Simulation summary

| crystal | space group | case | lab value | theory | remark | result |
|---|---|---|---|---|---|---|
| O2Si | I4/m | - | O2Si (α-quartz): formation enthalpy = -910.7 kJ/mol (298 K, assessed for consistency with phase equilibria) | r2SCAN+rVV10 | doubtful: it includes the strain energy of another functional's geometry | energy of formation -2.87 eV/atom |
| MnPt7 | Fm-3m | - | - | r2SCAN meta-GGA | not the ground state; doubtful: two programs disagree under PBEsol | density of states within about 0.2 eV of the Fermi level 1.025 states/eV per atom; spin polarisation near the Fermi level -6.67 %; largest spin moment on one atom 4.308 μB |
| CuAlSnSe4 | I-4 | +2% biaxial strain in the (001) plane, other dimensions held | - | r2SCAN meta-GGA | without LO-TO splitting | top optical phonon 335 cm-1 |
| Mo3S6Te2Ti | P3m1 | - | - | rVV10 | - | density of states within about 0.4 eV of the Fermi level 0.213 states/eV per atom; shear modulus (Hill average) 26.82 GPa; Young's modulus (Hill average) 68.23 GPa; elastic constant C11 164.2 GPa; elastic constant C12 45.91 GPa; elastic constant C13 13.31 GPa |
| Zr3SiSe | Cmcm | +2.4% biaxial strain in the (001) plane | - | MACE-MPA-0 (machine-learned potential) | - | lowest optical phonon at the zone centre (negative if imaginary) 63.45 cm⁻¹ |
| Na2P2Th | P-3m1 | - | - | DFT (PBEsol) | - | energy of formation -0.84 eV/atom |
| Cd2Hg4STe5 | P3m1 | - | - | SOGGA | - | elastic constant C44 12.11 GPa; Poisson's ratio (Hill average) 0.361; longitudinal speed of sound in a polycrystal 2.946 km/s; transverse speed of sound in a polycrystal 1.375 km/s; elastic Debye temperature 144.6 K |
| CdHg2Te6Zn3 | Pmm2 | - | - | DFT (PBEsol) | - | mean electron mass 0.03 m_e |
| otavite (CdCO3) | R-3c | at 6 GPa | - | GLLB-SC | - | calculated band gap 5.49 eV |
| cubic antiperovskite Ba3OSn | - | - | volume = 32.34 Å³/atom (diffraction) | DFT (PBEsol) | - | volume 31.3 Å³/atom |
| YScZn2 | Fm-3m | - | - | SCAN | - | volume 20.4 Å³/atom |
| Mo2Ti | Cmcm | - | - | r2SCAN meta-GGA | - | density of states within about 0.2 eV of the Fermi level 0.824 states/eV per atom |
| In4N3P | Cm | - | - | DFT (PBEsol) | - | volume 17.7 Å³/atom |
| AcK2SbTe4 | P2/m | - | - | HSE06 hybrid DFT | - | calculated band gap 1.61 eV |
| CaMgO2 | R-3m | (0001) in-plane biaxial strain of -2.4% | - | r2SCAN meta-GGA | - | calculated smallest direct gap 5.476 eV |
| SeTi | Pm-3m | - | - | DFT (PBEsol) | - | density of states within about 0.4 eV of the Fermi level 0.732 states/eV per atom |
| Bi3In4S12Sb | Pm | - | - | r2SCAN meta-GGA | - | calculated band gap 1.76 eV |
| InZn2Zr3 | P4/mmm | - | - | MACE-MPA-0 (machine-learned potential) | - | bulk modulus 94 GPa |
| Br2Cl4InLiNa2 | P1 | +0.8% [100] uniaxial strain | - | DFT (PBEsol) | - | lowest optical phonon at the zone centre (negative if imaginary) 50.95 cm⁻¹; mean electronic relative permittivity 2.896; long-wavelength refractive index (mean over directions) 1.702 |
| CsS2Y | P63/mmc | - | - | HISS | - | calculated smallest direct gap 4.271 eV |
| Al3Cr | I4/mmm | - | - | DFT (PBEsol) | - | volume 14.1 Å³/atom |
| AlSc3O6 | R3 | - | - | r2SCAN meta-GGA | - | energy of formation -3.66 eV/atom |
| Ga2LaSc | Fm-3m | - | - | r2SCAN meta-GGA | - | electron-phonon coupling constant λ 0.338; electrons' mean free path at 300 K 7.665 nm |
| BRh2RuZr | P4/mmm | - | - | r2SCAN meta-GGA | - | density 9.815 g/cm³; mean distance to the nearest neighbour 2.219 Å; lattice constant a 4.090 Å; lattice constant c 4.136 Å; mean distance from the Zr site to its 12 nearest neighbours 2.903 Å |